Computed values

orthorhombic TaBi2VO10 (space group Amm2, No. 38), fixed TaNb2VO10 cell by DFT-PBEsol (remark: doubtful: the gap is so narrow that the bands may be crossed or inverted) -> computed Eg^dir 0.218 eV
Sn3Ge5S4Se4, 2D sheet, +2% in-plane biaxial strain by PET-MAD-S 1.6 (machine-learned potential) (remark: doubtful: it relaxed to a cell whose proportions differ from the given one's by over 8%) -> E(ε) − E(0) 4.378 meV atom⁻¹, mean in-plane stress (σxx + σyy)/2 (negative in compression) 1.502 N/m
SnSi2O6 (space group C222), at 12 GPa by DFT-PBE -> computed Eg^dir 3.005 eV
YScSi2O7 (space group C2) by rSCAN (remark: doubtful: it includes the strain energy of another functional's geometry) -> E_form -3.45 eV/atom
rhombohedral Mg3Zn2O5 (space group R-3m, No. 166) by DFT-PBEsol -> hole effective mass (harmonic mean over directions) 1.188 mₑ, Voigt–Reuss–Hill shear modulus 94.67 GPa, Hill-averaged Young's modulus 239.2 GPa, c11 311.6 GPa, c12 100.4 GPa
hexagonal BaSrMn2O6 (space group P6_3/mmc, No. 194), (0001) plane strained biaxially by +1% by CHGNet 0.3.0 (machine-learned potential) (remark: not the ground state) -> volume per atom 13.1 Å³ per atom
PbCaZr2O6 (space group P4/mmm) by r²SCANh -> computed Eg^dir 4.016 eV
ZrCS (space group C2/m), +1% biaxial strain in the (001) plane by DFT-PBE -> unit cell dimension a 8.104 angstrom, unit-cell parameter b 3.616 angstrom, lattice constant c 6.712 angstrom, mass density 4.880 g/cc, average nearest-neighbor distance 1.923 angstrom, shortest Zr nearest-neighbour distance 2.306 angstrom
orthorhombic TiO2 (space group Pca2_1, No. 29), under 6 GPa by DFT-r2SCAN -> H − H_fluorite -238.7 meV atom⁻¹
tetragonal Mn2NiGaN (space group P4/mmm, No. 123), applied [001]–[100] shear of +5.4% by vdW-DF-cx -> total magnetic moment per atom 0.63 μB/atom
PbTe (space group Fm-3m) by DFT (LDA) -> mass density 8.561 g/cc, average nearest-neighbor distance 3.190 angstrom, unit cell dimension a 6.381 angstrom, average distance from the Te site to its 6 nearest neighbors 3.190 angstrom; vs measured: density = 8.16 g/cm³ (given as specific gravity), a = 6.46 Å (single crystal, 300 K)
tetragonal PbSnO3 (space group P4mm, No. 99) by MS2 -> computed Eg^dir 2.672 eV; vs measured: PbSnO3 (Fd-3m): band gap = 2.8 eV (powder, UV-vis diffuse reflectance)